First-principles data

r²SCAN+U gives LiMnVF6 (space group P42nm) (remark: without LO-TO splitting) a highest-frequency Γ mode without LO–TO splitting of 604 cm^-1. DFT (r2SCAN) gives K4Ru(NO2)6 (potassium hexanitroruthenate(II)) (space group R-3) (remark: without LO-TO splitting) a highest-frequency Γ mode without LO–TO splitting of 1402 cm^-1. r²SCAN+rVV10 predicts that BaN (space group C2/m) (remark: without LO-TO splitting) has a highest-frequency Γ mode without LO–TO splitting of 1494 cm^-1. r²SCAN+rVV10 gives BeGeSb2 (space group I-42d) (remark: without LO-TO splitting) a highest-frequency Γ mode without LO–TO splitting of 503 cm^-1. DFT (r2SCAN) gives HfCrAgSe4 (space group Imma) (remark: without LO-TO splitting) a highest-frequency Γ mode without LO–TO splitting of 262 cm^-1. DFT (r2SCAN) gives Ag2VO6As (space group P-1) (remark: without LO-TO splitting) a highest-frequency Γ mode without LO–TO splitting of 951 cm^-1. r²SCAN+U predicts that ahlfeldite (NiSeO3·2H2O) (remark: without LO-TO splitting) has a highest-frequency Γ mode without LO–TO splitting of 3599 cm^-1. DFT (r2SCAN) predicts that scheelite-type sodium periodate (remark: without LO-TO splitting) has a highest-frequency Γ mode without LO–TO splitting of 849 cm^-1. Experiment gives it a highest zone-centre phonon of 847.3 cm⁻¹ (powder, 293 K, Raman).